Simulation summary

[r²SCAN] MgSc2GeO6 (space group R3, no. 146): a-axis length = 5.170 Å, c-axis length = 13.73 Å
[GGA-PBEsol] Rh4Ni5, film, in (100) orientation,, ~8 Å thick ({110} of the parent cubic lattice), outermost Ni replaced by Pt: vacuum work function = 4.82 eV
[GGA-PBEsol] LaAlTa2O8 (space group Cm, no. 8), neutral V_Al center, 48-atom supercell: net μ_spin per cell = 1 μ_B, maximum site-projected spin moment = 0.491 μ_B
[r²SCAN+D3(BJ)-ATM] CaNbBi2O8(010) (space group Cmmm, no. 65), 7.1 Å thick film: surface energy per unit area = 0.66 J/m^2
[DFT-LDA] YMn4Al8 (space group I4/mmm): electronic DOS in a window of about ±0.4 eV centered on the Fermi energy = 0.707 states/eV per atom
[r²SCAN+SOC] Y3IrAl3SnGe (space group P3, no. 143), neutral C_i center, 27-atom cell, chemical potentials of the pure elements (remark: doubtful: it includes the strain energy of another functional's geometry): E_form = 1.41 eV
[GGA-PBEsol] Si2GeSn (space group Pmm2), B substituting for Si (next to 2 Ge and 2 Si), under +1.5% of biaxial strain in the (001) plane ({001} on the underlying tetragonal axes), 12.5% B: a-axis length = 4.117 Å, unit-cell parameter b = 4.142 Å, c-axis length = 5.553 Å, mean dopant–neighbour distance over the 4 closest atoms = 2.190 Å, ΔV_atom/V_atom = -2.731 %
[r²SCAN+rVV10] fluorite-type PtSn2: mean atomic volume = 22.4 Å3/atom [lab value: volume = 22.25 Å³/atom (diffraction)]
[HLE17] TiNi4Al5(101) (space group P4/mmm, no. 123), 11.2 Å thick film: vacuum work function = 4.78 eV
[r²SCAN+rVV10] LuNiAl2(110) (space group Cmcm, no. 63), 11.1 Å thick film: electronic DOS in a window of about ±0.2 eV centered on the Fermi energy = 0.544 states/eV per atom
[r²SCAN] Ni7Al(100) (space group I4/mmm, no. 139), 7.0 Å thick film: electronic DOS in a window of about ±0.2 eV centered on the Fermi energy = 1.024 states/eV per atom, degree of spin polarisation around EF = -64.45 %, maximum site-projected spin moment = 0.804 μ_B
[rev-vdW-DF2] Sb8Se5STe6 (space group Cm, no. 8): E_mix (ref. Sb4Se3Te3 and Sb4S3Te3, both R3m) = -0.428 meV atom⁻¹
[DFT-LDA] Ti2ZrMoSe8 (space group C2/m, no. 12), 2D slab, 1L: electronic DOS in a window of about ±0.2 eV centered on the Fermi energy = 0.639 states/eV per atom, maximum site-projected spin moment = 0.002 μ_B
[PET-OMAD-S (machine-learned potential)] Cd2SnGePSb3 (space group P1, no. 1): mean atomic volume = 30.0 Å3/atom
[MS-PBEl] Ni2In2Bi(11-20) (space group P3m1, no. 156), 8.8 Å thick film: vacuum work function = 4.03 eV
[r²SCAN+SOC] Ga2AsSb (space group P21) (remark: doubtful: it includes the strain energy of another functional's geometry): formation energy from the elements = 0.05 eV per atom
[HSE] Pt2Ni2Cu5Al (space group C2), (100) surface, 6.3 Å film: electronic DOS in a window of about ±0.2 eV centered on the Fermi energy = 0.287 states/eV per atom
[GGA-PBEsol] BaIn2Ir4Sn4(001) (space group I-42m, no. 121), 9.6 Å thick film: vacuum work function = 4.44 eV
[HSE] Cs2KRbCa4Bi4 (space group I4mm, no. 107): computed band-gap energy = 1.42 eV
[GGA-PBEsol] IrRhCoAl3 (space group Pmm2, no. 25), neutral V_Ir center (next to 8 Al, 2 Co and 4 Ir), 48-atom supercell (remark: doubtful: the result may have an error that comes from the set-up or the analysis): average outward breathing displacement of the defect's nearest neighbours = -0.056 Å
[HSE] Tl2PtCl4Br2(101) (space group I4/mmm, no. 139), 5.7 Å thick film: computed direct gap Eg,dir = 2.950 eV
[DFT-LDA] Pd3Cu (space group P6_3/mmc, no. 194): elastic stiffness c33 = 338.5 GPa, elastic stiffness c44 = 40.60 GPa, ν (Hill average) = 0.375, polycrystalline longitudinal elastic wave velocity vl = 4.999 km/s, transverse acoustic velocity vT in polycrystalline form = 2.237 km/s, elastic-constant Debye temperature TD = 316.1 K
[HSE] Mg2Rh (space group I4/mmm), neutral Rh vacancy, 27-atom cell: electronic DOS in a window of about ±0.4 eV centered on the Fermi energy = 0.264 states/eV per atom
[r²SCAN+SOC] Zr6AlC4 (space group P2_1/m, no. 11), neutral V_C center (site 1 of 2), 44-atom cell, chemical potentials of the pure elements (remark: doubtful: it includes the strain energy of another functional's geometry): E_form = 2.54 eV
[HISS+SOC] SrMg2PtGa(100) (space group I4mm, no. 107), 6.6 Å thick film: vacuum work function = 3.34 eV
[PBEsol+SOC] Pt (space group Fm-3m): electronic DOS in a window of about ±0.4 eV centered on the Fermi energy = 1.442 states/eV per atom
[SOGGA] Hf6Si2P(10-10) (space group P-62m, no. 189), 12.4 Å thick film: electronic DOS in a window of about ±0.2 eV centered on the Fermi energy = 0.721 states/eV per atom
[HSE] ScTi3 (space group P6_3/mmc, no. 194): electronic DOS in a window of about ±0.4 eV centered on the Fermi energy = 0.689 states/eV per atom
[MS-B86bl] Sc2Ru3In (space group Cmmm), (100) surface, 4.4 Å film (remark: doubtful: it includes the strain energy of another functional's geometry): surface energy per unit area = 1.85 J/m^2
[BLYP] IrPd2Zn5(100) (space group I4/mmm, no. 139), 5.8 Å thick film: computed band-gap energy = 0.00 eV
[r²SCAN] LaIrAl6 (space group P4/mmm, no. 123), Ge_Al center (9-fold site), substituted fraction x = 1/24: electronic DOS in a window of about ±0.4 eV centered on the Fermi energy = 0.306 states/eV per atom
[rMS-RPBEl] RhSb3Se3S5 (space group Cm, no. 8): computed band-gap energy = 0.00 eV